Simulation summary

[DFT-LDA] ordered Ge0.4Si0.6 (#8), neutral Li in an interstitial position (Li_i), supercell size: 30 atoms, chemical potential limit: Si-rich (remark: doubtful: it includes the strain energy of another functional's geometry): formation energy = 0.01 eV
[DFT (PBEsol)] ordered Ag2Se0.5Te0.5 (010) (#7), 8.7-Å-thick slab: calculated smallest direct gap = 0.484 eV
[SevenNet-0 (machine-learned potential)] SrAgSeF (P4/nmm): bulk modulus = 52 GPa
[r2SCAN meta-GGA] Al2NP (#156), neutral P vacancy (V_P), -2% biaxial strain in the (0001) plane of the ordered structure, 36-atom supercell: net spin moment of the cell = 1 μB, largest spin moment on one atom = 0.131 μB
[r2SCAN meta-GGA] Zr2Rh (I4/mcm), neutral Rh vacancy, 24-atom cell: density of states within about 0.4 eV of the Fermi level = 1.244 states/eV per atom
[AM05] Li3LaCSe (11-20) (#156), 6.1-Å-thick slab: calculated band gap = 1.04 eV
[PBE+D3(BJ)] tetragonal BaSnF4, Bi replacing Sn (Bi_Sn), on 1 of 4 sublattice sites (remark: doubtful): net spin moment of the cell = 0.333 μB, largest spin moment on one atom = 0.025 μB
[SevenNet-0 (machine-learned potential)] Pt2SSe2Te (#156), freestanding sheet, 1-layer slab (remark: doubtful: it includes the strain energy of another functional's geometry): formation energy = -0.36 eV per atom
[DFT (PBE)] MgAl (R-3m), (11-20) surface, 9.2 Å film: mean distance to the nearest neighbour = 2.883 Å, distance between the film's outermost nuclei = 7.687 Å, shortest distance between two atoms = 2.809 Å
[PET-OMat-S (machine-learned potential)] SnC (#119), neutral C vacancy (V_C), Sn-rich chemical potentials, 32 atoms per supercell, biaxial ε_∥ = -1.5% in (001): formation energy = 1.75 eV
[r2SCAN meta-GGA] Mo2S2SeTe (#156), neutral Se vacancy (V_Se) (site 2 of 2), supercell size: 36 atoms (remark: doubtful): net spin moment of the cell = 0.118 μB, largest spin moment on one atom = 0.035 μB
[AM05] Ag3Cu3Sn2 (#6): density of states within about 0.4 eV of the Fermi level = 0.242 states/eV per atom
[DFT-LDA] BiSbSe3 (#160), freestanding sheet, 2L: calculated smallest direct gap = 0.369 eV
[DFT (PBEsol)] PdNiSi2 (100) (#4), 9.0-Å-thick slab: work function = 4.97 eV
[HSE06 hybrid DFT] MgIn2S4 (#141): calculated widest gap near the Fermi level = 2.775 eV, calculated gap between filled and empty levels = 2.775 eV
[vdW-DF-cx] r-BN, freestanding sheet, 1-layer slab: calculated smallest direct gap = 4.544 eV; vs experiment: BN (hexagonal (layered), P63/mmc): smallest direct gap = 6.42 eV (film, 300 K, photocurrent excitation spectroscopy)
[GFN1-xTB (tight binding)] Ge7C (#8): density of states within about 0.4 eV of the Fermi level = 0.101 states/eV per atom
[GFN1-xTB (tight binding)] ordered Sn0.25Si0.25Ge0.5 (#115): volume = 25.2 Å³ per atom
[DFT (PBE)] Sc2AlAs3 (Immm), (001) surface, 11.5 Å film: work function = 4.18 eV
[DFT-LDA] BiInI2Br4 (#1), freestanding sheet, 3L: ionization energy = 6.48 eV
[rev-vdW-DF2] chalcopyrite-type ZnSnSb2 (110), 4.5-Å-thick slab: ionization energy = 4.85 eV
[DFT (PBE)] NbC (#216), Ga replacing Nb (Ga_Nb), on 1 of 16 sublattice sites (remark: doubtful): mean distance from the doped site to its 4 nearest neighbours = 2.083 Å
[r2SCAN meta-GGA] K2S (111) (#225), 17.2-Å-thick slab: ionization energy = 3.33 eV
[DFT (PBE)] Fe7Co (#229), neutral Fe-on-Co antisite (Fe_Co), supercell size: 32 atoms, chemical potential limit: Fe-rich: formation energy = 0.03 eV
[DFT (PBEsol)] ScInN2 (P4/mmm), Ge substituting for N (next to 2 In and 4 Sc), 1 in 16 (remark: doubtful: the moment doesn't fit the electron count, so bands are partly filled on this k-mesh): net spin moment of the cell = 0.539 μB, largest spin moment on one atom = 0.044 μB
[DFT (PBEsol)] thortveitite (Sc2Si2O7) (C2/m), neutral Sc-on-Si antisite, 33-atom cell, from the pure elements: formation energy = 2.70 eV
[PBE+D3(BJ)] B3 AlP (110), 9.7-Å-thick slab: surface energy = 1.17 J/m²
[DFT (PBE)] ordered Sn0.25Si0.125Ge0.625 (#156): energy of mixing from SnGe3 and SnSi3 in the P3m1 structure = 4.673 meV/atom
[r2SCAN meta-GGA] SnPbSi10Ge12 (#1): lattice constant a = 6.913 Å, lattice constant b = 8.931 Å, lattice constant c = 9.778 Å
[PBEsol0] rutile GeO2 (P42/mnm), neutral O interstitial, 48-atom cell: calculated widest gap near the Fermi level = 4.494 eV, calculated gap between filled and empty levels = 4.494 eV; vs experiment: undoped GeO2 (rutile, P42/mnm): band gap = 4.6 eV
[DFT (PBE)] ZrWC (#156): lattice constant a = 3.145 Å, lattice constant c = 5.081 Å
[PBE+D3] Cu2O (Pn-3m), (111) surface, 9.8 Å film (remark: doubtful: it includes the strain energy of another functional's geometry): surface energy = 1.06 J/m²